DFT results

Compound & Symmetry & Case & Functional & Remark & Net moment [μB per atom] & experiment \\
\hline
corundum-type vanadium sesquioxide & - & +1% biaxial strain in the (11-20) plane & MS-B86bl & - & 0.80 & - \\
NiFe & P4$_2$/mmc, tetragonal & started as P42/mmc & MS-B86bl & - & 1.73 & Fe0.5Ni0.5 (alloy, Fm-3m): saturation moment per atom 1.65 μB (magnetisation) \\
Ti$_4$CoCu$_8$Al$_3$ & P4/mmm, tetragonal & -0.8% biaxial strain in the (001) plane & HISS & doubtful: the cells may be in different spin or electronic states, so their differences needn't come from the stated change & 0.39 & - \\
C10H14FeN4O12 & P-1 & - & HSE06 & - & 0.10 & - \\
MgV$_2$ZrO$_6$ & R3, rhombohedral & spins ferromagnetic & mBJ & - & 0.40 & - \\
C$_6$H$_6$Cl$_6$FeO$_9$Ru$_2$ & P$\bar{1}$, triclinic & at 0.5 GPa & HSE06 & - & 0.13 & - \\
Na2MnSnS4 & I-4 & on the lattice of Na2MnSnSe4 & LDA & - & 0.00 & - \\
Ca$_2$CrSbO$_6$ & C2/m, monoclinic & spins up-up-down & HSE06 & - & 0.10 & Ca2CrSbO6 (P21/c): saturation moment per atom 0.236 μB (powder, 5 K, magnetometry) \\
Y2FeC & Immm & - & LDA & - & 0.13 & - \\
Ba$_2$Ni$_3$Sb$_2$O$_2$ & I4/mmm, tetragonal & - & rMS-RPBEl & doubtful & 0.10 & - \\
Hf2FeIr2CoGa2 & P-4m2 & - & LDA & - & 0.08 & - \\
Mo$_2$InGaO$_8$ & Imm2, orthorhombic & at 7.5 GPa & MN15-L & - & 0.17 & - \\